Simulation summary

Q: What does PBE+D3(BJ) give for monoclinic PbMg$_{2}$I$_{3}$Br$_{3}$ (Pm)?
A: The volume is 32.7 A^3/atom.

Q: What does MACE-MPA-0 (machine-learned potential) give for a neutral O-site vacancy (VO) (site 2 of 3) in monoclinic PdNb$_{2}$O$_{3}$S$_{3}$ (Cm) (27-atom cell, chemical potentials of the pure elements) (remark: doubtful: it includes the strain energy of another functional's geometry)?
A: The defect formation energy is 2.08 eV.

Q: What does MACE-MPA-0 (machine-learned potential) give for tetragonal rhodium dioxide (P4$_{2}$/mnm)?
A: The volume is 10.9 A^3/atom.

Task: estimate the GGA-PBE result for a neutral Se-site vacancy (VSe) (next to 1 Ga and 3 In) in trigonal ScInGa$_{2}$Se$_{6}$ (P-3m1) (supercell size: 40 atoms).
Answer: electronic density of states near the Fermi level (within about 0.4 eV) 0.295 states/eV per atom

Q: What does GGA-PBEsol give for MnP-type nickel monosilicide(110) surface (Pnma) (7.0 Å thick film)?
A: The E$_{surf}$ is 2.26 J m⁻².

Q: What does MACE-MPA-0 (machine-learned potential) give for triclinic PdPt$_{3}$Al$_{3}$Ge (P1)?
A: The formation energy per atom is -0.85 eV/atom.

Q: What does GGA-PBEsol give for neutral interstitial In (In$_{i}$) in cesium silver indium chloride double perovskite (supercell size: 30 atoms)?
A: The maximum atomic displacement in the host lattice is 2.030 Å.

Task: estimate the GGA-PBE result for zinc-blende mercury selenide(110) surface (F-43m) (6.6 Å thick film).
Answer: E$_{surf}$ 0.16 J m⁻²

Q: What does PET-OMat-S (machine-learned potential) give for La2ThIr3Cd3 (Amm2)?
A: The G$_{VRH}$ is 30.14 GPa, the VRH-averaged elastic modulus E is 81.80 GPa, the highest Gamma-point phonon wavenumber of the calculated cell is 160.5 cm^-1, the energy of mixing ΔE$_{mix}$ (reference states: ThIrCd and LaIrCd, both in space group P-62m) is -10.63 meV/atom, the VRH Poisson's ratio is 0.357 and the longitudinal wave speed c$_{L}$ in a polycrystal is 3.462 km s⁻¹.

Task: estimate the GGA-PBE result for the (100) surface of AgCuS (Cmcm) (5.8 Å film).
Answer: calculated direct gap E$_{g}$,dir 1.757 eV
In the lab, bulk AgCuS (room-temperature orthorhombic (beta), Cmc21) shows a band gap of 0.9 eV (optical diffuse reflectance).

Task: estimate the GGA-PBEsol result for TiNbRu2 (Fm-3m).
Answer: average v$_{F}$ 3.425 10⁵ m/s

Task: estimate the PBE+D3(BJ) result for Cd on the Al site (CdAl) in rhombohedral InAlO$_{3}$ (R32) (doped with 25% cadmium).
Answer: net magnetic moment of the simulation cell (spin only) 1 Bohr magnetons and maximum local spin moment 0.117 Bohr magnetons

Q: What does LDA give for Bi on the Se site (BiSe) (next to 2 Hf and 1 Ta) in a sheet of HfTaSe$_{4}$ (doped with 12.5% bismuth) (remark: doubtful)?
A: The workfunction is 5.13 eV.

Q: What does GGA-PBEsol give for trigonal HfOTe(11-20) surface (P3m1) (3.5 Å thick film)?
A: The valence band maximum below the vacuum level is 5.95 eV.

Q: What does WC give for a (100) thin film of BaZn$_{2}$Sn$_{2}$ (approximately 7 Å thick)?
A: The calculated E$_{g}$ is 0.00 eV.

Q: What does r²SCAN give for orthorhombic ordered Sn$_{0.5}$Si$_{0.5}$O$_{2}$ (Cmmm)?
A: The volume is 9.9 A^3/atom.

Task: estimate the PET-OMat-S+D3(BJ) (machine-learned potential) result for trigonal ordered InTe$_{0.5}$S$_{0.5}$ (P3m1).
Answer: elastic modulus C$_{44}$ 9.65 GPa

Task: estimate the MACE-MPA-0 (machine-learned potential) result for Ga on the Ge site (GaGe) in rhombohedral Mg$_{2}$SnGeO$_{6}$ (R3) (1 out of 4).
Answer: substitution energy E$_{sub}$ 0.75 eV

Task: estimate the r²SCAN result for a neutral Te-on-Ga antisite (site 2 of 2) in defect chalcopyrite CdGa2Te4 (I-4) (35-atom cell, from the pure elements) (remark: doubtful: it includes the strain energy of another functional's geometry).
Answer: defect formation energy 2.73 eV

Task: estimate the GGA-PBE result for a neutral P-on-Al antisite (next to 4 P) in GaAl5AsP5 (Pmm2) (24-atom cell).
Answer: average displacement of first-nearest-neighbor atoms away from the defect site 0.034 Å and maximum atomic displacement in the host lattice 0.054 Å

Q: What does MS2 give for monoclinic In$_{3}$Sb$_{3}$SeTe$_{5}$S$_{3}$ (Cm) (remark: doubtful: the gap is so narrow that the bands may be crossed or inverted)?
A: The calculated E$_{g}$ is 0.13 eV.

Task: estimate the GGA-PBE result for monoclinic ordered Mg$_{0.75}$Cd$_{0.25}$O (C2/m).
Answer: formation energy per atom -2.24 eV/atom

Task: estimate the vdW-DF-cx result for the (11-20) surface of CdS (P63/mmc) (3.8 Å film) (remark: doubtful: it includes the strain energy of another functional's geometry).
Answer: E$_{surf}$ 0.38 J m⁻²

Task: estimate the GGA-PBE result for the (110) surface of IrCuAl2 (Cmme) (8.7 Å film).
Answer: workfunction 4.71 eV

Task: estimate the HSE06@PBE result for orthorhombic NaSi$_{2}$N$_{3}$ (Cmc2$_{1}$).
Answer: calculated E$_{g}$ 5.71 eV

Q: What does GGA-PBEsol give for the neutral H interstitial (H$_{i}$) in rhombohedral Sr$_{2}$Zr$_{7}$O$_{16}$ (R-3) (supercell size: 25 atoms)?
A: The net magnetic moment of the simulation cell (spin only) is 1.001 Bohr magnetons and the maximum local spin moment is 0.118 Bohr magnetons.

Task: estimate the optB88-vdW result for TaMo2C3 (P-6m2).
Answer: electronic density of states near the Fermi level (within about 0.4 eV) 0.401 states/eV per atom

Q: What does GGA-PBE give for hexagonal CoPd (P-6m2)?
A: The total magnetic moment per atom is 1.11 Bohr magnetons per atom.
Experimentally, CoPd (Fm-3m) has a saturation moment per atom of 1.16 μB (extrapolated to 0 K and infinite field, magnetic induction).

Q: What does GGA-PBE give for rhombohedral SnCdTe$_{2}$(11-20) surface (R-3m) (4.3 Å thick film)?
A: The E$_{vac}$ − E$_{CBM}$ is 4.03 eV.

Q: What does GGA-PBE give for orthorhombic V$_{2}$InB$_{2}$ (Cmmm)?
A: The electronic density of states near the Fermi level (within about 0.4 eV) is 0.828 states/eV per atom.

Q: What does MACE-MPA-0+D3(BJ) (machine-learned potential) give for rhombohedral SnZnTe$_{2}$ (R3m) (remark: without LO-TO splitting)?
A: The highest optical phonon frequency at Γ is 190 cm^-1.

Q: What does GGA-PBE give for orthorhombic Na$_{2}$Au$_{2}$TeSe(010) surface (Amm2) (7.0 Å thick film)?
A: The E$_{surf}$ is 0.15 J m⁻².